{"compound": "half-Heusler LiMgP", "space_group": "F-43m", "method": "PET-OMat-S (machine-learned potential)", "average lattice thermal conductivity at 300 K [W/m·K]": 9.320, "κl,avg (300 K, no isotope scattering) [W/m·K]": 9.611}
{"compound": "ordered Ga0.5Al0.5N", "space_group": "P4/mmm", "system": "uniaxial [001] strain of -3%", "method": "PBEsol", "lowest ω_opt(Γ) (< 0 if imaginary) [cm^-1]": 209.8, "average lattice thermal conductivity at 300 K [W/m·K]": 24.47, "κph(300 K) perpendicular to the c axis [W/m·K]": 24.61, "c-axis lattice thermal conductivity at 300 K [W/m·K]": 24.20, "κl,avg (300 K, no isotope scattering) [W/m·K]": 24.64}
{"compound": "AlB2-type TaB2", "space_group": "P6/mmm", "method": "PBEsol", "B0 [GPa]": 320, "experiment": "bulk modulus = 336.3 GPa (AlB2-type hexagonal, powder, equation of state from high-pressure X-ray diffraction)"}
{"compound": "rock salt PbTe", "space_group": "Fm-3m", "method": "PBE", "cell volume per atom [Å3/atom]": 35.3, "experiment": "volume = 33.60 Å³/atom (diffraction)"}
{"compound": "NiCuAl", "space_group": "P3m1", "method": "LDA", "θD^el [K]": 439.9}
{"compound": "AlSb", "system": "uniaxial [111] strain of +0.75%", "method": "PBEsol", "cell volume per atom [Å3/atom]": 29.3, "experiment": "unstrained AlSb (F-43m): volume = 28.86 Å³/atom (diffraction)"}
{"compound": "NaCl", "method": "PBE", "longitudinal sound speed in the polycrystalline material [km/s]": 4.500, "transverse sound velocity vt of the polycrystalline aggregate [km/s]": 2.598, "θD^el [K]": 302.1, "experiment": "longitudinal speed of sound = 4.555 km/s (rock salt, 298 K, Hill average of measured single-crystal constants, ultrasonic pulse), transverse speed of sound = 2.59 km/s (halite, isotropic polycrystalline average), Debye temperature = 281 K (rock salt)"}
{"compound": "MgGeN2", "space_group": "R-3m", "method": "r²SCAN", "orientationally averaged effective hole mass (harmonic average) [m_0]": 0.684}
{"compound": "zinc-blende BP", "space_group": "F-43m", "method": "PBEsol", "unit-cell parameter a [angstrom]": 4.521, "mass density [g/cm³]": 3.003, "average nearest-neighbor distance [angstrom]": 1.958, "experiment": "a = 4.537 Å (zinc blende), density = 2.9693 g/cm³ (zincblende)"}
{"compound": "TiWRuC", "space_group": "P63mc", "method": "PET-OMat-S (machine-learned potential)", "shear modulus (VRH average) [GPa]": 105.1, "Young's modulus (Voigt–Reuss–Hill average) [GPa]": 275.7, "C11 [GPa]": 412.0, "C12 [GPa]": 137.9, "C13 [GPa]": 163.0, "C33 [GPa]": 443.1}
{"compound": "ordered Li2Te0.75S0.25", "space_group": "Pm-3m", "method": "PBEsol", "ne − no": 0.000}
{"compound": "brucite MgH2O2", "method": "PBE+D3(BJ)", "cell volume per atom [Å3/atom]": 8.0, "experiment": "volume = 8.15 Å³/atom (diffraction)"}